DFT results

Formula & Symmetry & System & Method & Result & experimental value \\
\hline
LaNb2Si2C & P4/mmm & - & MACE-MPA-0 (machine-learned potential) & bulk modulus 150 GPa & - \\
LaZr$_{2}$Si & Cmcm, no. 63 & - & r2SCAN meta-GGA & energy of formation -0.46 eV/atom & - \\
Ca$_{4}$AgAuN$_{2}$ & Amm2, no. 38 & 1 + 1 superlattice & PET-OMAD-S (machine-learned potential) & elastic Debye temperature 308.3 K & - \\
2H-gold & - & - & DFT-LDA & elastic constant C33 255.7 GPa; elastic constant C44 27.69 GPa; Poisson's ratio (Hill average) 0.419; longitudinal speed of sound in a polycrystal 3.321 km/s; transverse speed of sound in a polycrystal 1.243 km/s; elastic Debye temperature 163.7 K & Au (Fm-3m): longitudinal speed of sound 3210 m/s (polycrystal), transverse speed of sound 1.2 km/s (polycrystal, 295 K), Debye temperature 165 K (low-temperature value); Au (fcc, Fm-3m): Poisson's ratio 0.42 (as drawn) \\
AlGaTeSSe & Cc & 1 + 1 superlattice & PET-OMAD-S (machine-learned potential) & shear modulus (Hill average) 14.29 GPa; Young's modulus (Hill average) 35.59 GPa; highest zone-centre vibration of the computed cell 444.8 cm⁻¹; Poisson's ratio (Hill average) 0.246; longitudinal speed of sound in a polycrystal 3.271 km/s; transverse speed of sound in a polycrystal 1.899 km/s & - \\
ordered K$_{0.5}$Rb$_{0.5}$GdSeS & P2/m, no. 10 & 1 + 1 superlattice & MACE-MPA-0 (machine-learned potential) & energy of formation -1.81 eV/atom & - \\
ZrIr$_{2}$Si & Cmcm, no. 63 & - & PET-OMAD-S (machine-learned potential) & energy of formation -0.96 eV/atom & - \\
Mo3W3Si2 & R-3 & 2 + 2 superlattice & HSE06 hybrid DFT & volume 14.6 Å³/atom & - \\